Ca2CoTeO6 in P21/c (spins ferromagnetic) was studied in DFT-r2SCAN, where its lattice constant a equals 5.442 Å, its lattice constant b equals 5.604 Å, its lattice constant c equals 9.410 Å, its density equals 5.122 g/cm³, its mean distance to the nearest neighbour equals 2.027 Å and its β of the conventional cell equals 125.0 °. In the lab, Ca2CoTeO6 (P21/c) shows a = 5.457 Å (295 K, X-ray and neutron powder diffraction, on the paper's own axes).
Within DFT-PBEsol, Fe5Co in P2/m, No. 10 is found to have a lattice constant a of 2.426 Å, a lattice constant b of 3.956 Å, a lattice constant c of 6.854 Å, a density of 8.536 g/cm³, a mean distance to the nearest neighbour of 2.416 Å and a β of the conventional cell of 90.04 °.
In3GaAs4 in Amm2, No. 38 (under biaxial strain of +1.5% in the (001) plane) was studied in DFT-PBEsol, where its lattice constant a equals 4.299 Å, its lattice constant b equals 10.61 Å, its lattice constant c equals 10.07 Å, its density equals 5.160 g/cm³, its mean distance to the nearest neighbour equals 2.567 Å and its shortest distance from As to its first shell of neighbours equals 2.513 Å.
Within DFT-r2SCAN, PdIn5 in P4/mmm, No. 123 is found to have a lattice constant a of 4.616 Å, a lattice constant c of 7.075 Å, a density of 7.496 g/cm³, a mean distance to the nearest neighbour of 2.829 Å, a shortest distance from In to its first shell of neighbours of 2.787 Å and a longest distance from In to its first shell of neighbours of 3.264 Å.
C8H32B6CrO2 in P21/c, No. 14 (external pressure of 4.5 GPa) was studied in r2SCAN+rVV10 (remark: not the ground state), where its lattice constant a equals 8.471 Å, its lattice constant b equals 7.896 Å, its lattice constant c equals 11.76 Å, its mean distance to the nearest neighbour equals 1.174 Å, its longest distance from Cr to its first shell of neighbours equals 1.952 Å and its change in volume equals -16.16 %. Measurements on C8H32B6CrO2 (P21/c) find a = 9.224, b = 8.725 Å (single crystal, 193 K, single-crystal X-ray diffraction, on the paper's own axes).
Within r2SCAN+D3(BJ), Ti2SnPtS8 in P2/m, No. 10 (under biaxial strain of +1% in the (001) plane) is found to have a lattice constant a of 6.121 Å, a lattice constant b of 3.542 Å, a lattice constant c of 11.30 Å, a density of 4.516 g/cm³, a mean distance to the nearest neighbour of 2.441 Å and a shortest distance from Sn to its first shell of neighbours of 2.521 Å.
BaSrB2F10 in Imm2 was studied in DFT-r2SCAN, where its lattice constant a equals 4.760 Å, its lattice constant b equals 10.23 Å, its lattice constant c equals 7.438 Å, its density equals 4.002 g/cm³ and its mean distance to the nearest neighbour equals 1.721 Å.
Within DFT-HSE06, Rb2ScAlF4Cl4 in I4/mmm, No. 139 is found to have a lattice constant a of 5.494 Å, a lattice constant c of 16.94 Å, a density of 2.992 g/cm³ and a mean distance to the nearest neighbour of 2.278 Å.
Pt2Al in Pnma, No. 62 (under biaxial strain of +1.2% in the (010) plane) was studied in DFT-r2SCAN, where its lattice constant a equals 5.479 Å, its lattice constant b equals 4.022 Å, its lattice constant c equals 8.037 Å, its density equals 15.64 g/cm³, its mean distance to the nearest neighbour equals 2.554 Å and its shortest distance from Al to its first shell of neighbours equals 2.543 Å.
Fe2Co2Al3Si in P4/mmm, No. 123 was studied in DFT-PBEsol, where its lattice constant a equals 2.815 Å, its lattice constant c equals 11.23 Å, its density equals 6.318 g/cm³, its mean distance to the nearest neighbour equals 2.404 Å, its shortest distance from Fe to its first shell of neighbours equals 2.420 Å and its longest distance from Fe to its first shell of neighbours equals 2.453 Å.
Within DFT-HSE06, CaBi2ZrO6 in R3 (at 8 GPa) is found to have a lattice constant a of 5.831 Å, a lattice constant c of 14.18 Å, a density of 7.700 g/cm³, a mean distance to the nearest neighbour of 2.138 Å and a mean distance from the Zr site to its 6 nearest neighbours of 2.091 Å.
HfPt2S3Se3 in P3m1, No. 156 was studied in r2SCAN+D3(BJ), where its lattice constant a equals 3.637 Å, its lattice constant c equals 16.50 Å, its density equals 7.918 g/cm³ and its mean distance to the nearest neighbour equals 2.497 Å.
Y3GaSe2 in Immm, No. 71 was studied in DFT-r2SCAN, where its lattice constant a equals 4.014 Å, its lattice constant b equals 5.820 Å, its lattice constant c equals 12.66 Å, its density equals 5.552 g/cm³, its mean distance to the nearest neighbour equals 2.897 Å and its shortest distance from Se to its first shell of neighbours equals 2.911 Å.
Within DFT-HSE06, K2AlH5 in P4/mmm, No. 123 is found to have a lattice constant a of 5.849 Å, a lattice constant c of 3.629 Å, a density of 1.474 g/cm³ and a mean distance to the nearest neighbour of 2.003 Å.
Within DFT-r2SCAN, CuGeO3 in P21/c, No. 14 (under biaxial strain of -1.5% in the (001) plane) is found to have a lattice constant a of 4.800 Å, a lattice constant b of 6.632 Å, a lattice constant c of 6.380 Å, a density of 6.037 g/cm³, a mean distance to the nearest neighbour of 1.835 Å and a shortest distance from O to its first shell of neighbours of 1.788 Å. Experiment gives unstrained CuGeO3 (Pmma) a density of 5.11 g/cm³.
SnBr2 in Pnma, No. 62 (-3% uniaxial deformation along [001]) was studied in r2SCAN+rVV10, where its lattice constant a equals 8.733 Å, its lattice constant b equals 4.202 Å, its lattice constant c equals 10.13 Å, its density equals 4.974 g/cm³, its mean distance to the nearest neighbour equals 2.818 Å and its shortest distance from Sn to its first shell of neighbours equals 2.792 Å. Experiment gives SnBr2 (Pnma) a = 8.394, b = 4.237, c = 10.525 Å (X-ray powder diffraction, on the paper's own axes). Experiment gives unstrained SnBr2 (Pnma) a density of 4.92 g/cm³.
NbS2 in R-3m, No. 166 (+3% uniaxial deformation along [1-100]) was studied in r2SCAN+D3(BJ), where its lattice constant a equals 3.440 Å, its lattice constant c equals 18.05 Å, its density equals 4.309 g/cm³, its mean distance to the nearest neighbour equals 2.475 Å, its shortest distance from S to its first shell of neighbours equals 2.475 Å and its longest distance from S to its first shell of neighbours equals 2.490 Å. Measurements on unstrained NbS2 (phase not stated) find a density of 4.4 g/cm³.
Hf4MgC2As in P-6m2 (+1.6% uniaxial strain along [0001]) was studied in DFT-r2SCAN, where its lattice constant a equals 3.333 Å, its lattice constant c equals 14.29 Å, its density equals 10.11 g/cm³, its mean distance to the nearest neighbour equals 2.473 Å, its shortest distance from Mg to its first shell of neighbours equals 3.333 Å and its longest distance from Mg to its first shell of neighbours equals 3.333 Å.
CdZnS2 in P-4m2 (+1.6% biaxial strain in the (110) plane) was studied in DFT-PBEsol, where its lattice constant a equals 3.920 Å, its lattice constant c equals 11.50 Å, its density equals 4.548 g/cm³, its mean distance to the nearest neighbour equals 2.411 Å, its shortest distance from Cd to its first shell of neighbours equals 2.516 Å and its longest distance from Cd to its first shell of neighbours equals 2.520 Å.
CdZnTe2 in Pna21, No. 33 (-1.2% uniaxial deformation along [001]) was studied in DFT-r2SCAN, where its lattice constant a equals 7.743 Å, its lattice constant b equals 8.985 Å, its lattice constant c equals 7.256 Å, its density equals 5.698 g/cm³, its mean distance to the nearest neighbour equals 2.690 Å and its shortest distance from Cd to its first shell of neighbours equals 2.829 Å.
Within DFT-r2SCAN, In3BiTe4 in I4/mmm, No. 139 is found to have a lattice constant a of 6.306 Å, a lattice constant c of 12.75 Å, a density of 6.970 g/cm³ and a mean distance to the nearest neighbour of 3.153 Å.
Zr5TeS3 in Cm, No. 8 was studied in DFT-r2SCAN, where its lattice constant a equals 14.60 Å, its lattice constant b equals 3.629 Å, its lattice constant c equals 9.955 Å, its density equals 5.816 g/cm³, its mean distance to the nearest neighbour equals 2.672 Å and its β of the conventional cell equals 132.6 °.
Cu3AsS4 in I-42m, No. 121 was studied in DFT-r2SCAN, where its lattice constant a equals 5.258 Å, its lattice constant c equals 10.47 Å, its density equals 4.516 g/cm³, its mean distance to the nearest neighbour equals 2.265 Å, its shortest distance from S to its first shell of neighbours equals 2.256 Å and its longest distance from S to its first shell of neighbours equals 2.299 Å. When it is measured, a = 5.29, c = 10.465 Å (X-ray powder photographs) and the density is 4.4 g/cm³ (luzonite).
Within DFT-HSE06, NaLiSc2S4 in P3m1, No. 156 (under biaxial strain of -4.5% in the (0001) plane) is found to have a lattice constant a of 3.542 Å, a lattice constant c of 26.38 Å, a density of 2.874 g/cm³, a mean distance to the nearest neighbour of 2.580 Å, a shortest distance from Li to its first shell of neighbours of 2.579 Å and a longest distance from Li to its first shell of neighbours of 2.694 Å.
DyCuOSe in P4/nmm was studied in DFT-PBEsol, where its lattice constant a equals 3.857 Å, its lattice constant c equals 8.574 Å, its density equals 8.356 g/cm³, its mean distance to the nearest neighbour equals 2.351 Å, its shortest distance from O to its first shell of neighbours equals 2.228 Å and its longest distance from O to its first shell of neighbours equals 2.228 Å. In the lab, DyCuOSe (P4/nmm) shows a = 3.886 Å.
InGa3Al4N2P6 in Cm, No. 8 was studied in DFT-r2SCAN, where its lattice constant a equals 25.51 Å, its lattice constant b equals 3.732 Å, its lattice constant c equals 6.518 Å, its density equals 3.573 g/cm³, its mean distance to the nearest neighbour equals 2.240 Å and its β of the conventional cell equals 104.7 °.
Within DFT-PBEsol, Ni12In2AlGa in I4/mmm, No. 139 is found to have a lattice constant a of 5.121 Å, a lattice constant c of 14.30 Å, a density of 9.127 g/cm³, a mean distance to the nearest neighbour of 2.492 Å, a shortest distance from Ga to its first shell of neighbours of 2.470 Å and a longest distance from Ga to its first shell of neighbours of 2.561 Å.
Within DFT-HSE06, Pb4SnSe2Te3 in R-3m, No. 166 (under biaxial strain of +1.5% in the (0001) plane) is found to have a lattice constant a of 4.552 Å, a lattice constant c of 54.12 Å, a density of 7.635 g/cm³, a mean distance to the nearest neighbour of 3.171 Å, a shortest distance from Sn to its first shell of neighbours of 3.079 Å and a longest distance from Sn to its first shell of neighbours of 3.079 Å.
In2SbAs in P-6m2, No. 187 was studied in DFT-r2SCAN, where its lattice constant a equals 4.099 Å, its lattice constant c equals 21.36 Å, its density equals 6.831 g/cm³, its mean distance to the nearest neighbour equals 2.918 Å, its shortest distance from As to its first shell of neighbours equals 2.832 Å and its longest distance from As to its first shell of neighbours equals 2.935 Å.
BrI in Cmcm, No. 63 (under biaxial strain of -3% in the (001) plane) was studied in HSE06+D3, where its lattice constant a equals 7.245 Å, its lattice constant b equals 5.139 Å, its lattice constant c equals 8.662 Å, its density equals 4.260 g/cm³, its mean distance to the nearest neighbour equals 2.713 Å and its shortest distance from Br to its first shell of neighbours equals 2.713 Å. When unstrained BrI (orthorhombic, Cmc21) is measured, the density is 4.3 g/cm³ (298 K).
Rh6CoCuGa8 in I4/mmm, No. 139 was studied in DFT-PBEsol, where its lattice constant a equals 4.208 Å, its lattice constant c equals 23.79 Å, its density equals 10.23 g/cm³ and its mean distance to the nearest neighbour equals 2.556 Å.
Within DFT-r2SCAN, Sn5Ge10Pb in P3m1 (-1% biaxial strain in the (0001) plane) is found to have a lattice constant a of 4.216 Å, a lattice constant c of 28.32 Å, a density of 5.817 g/cm³, a mean distance to the nearest neighbour of 2.554 Å, a shortest distance from Ge to its first shell of neighbours of 2.439 Å and a longest distance from Ge to its first shell of neighbours of 2.751 Å.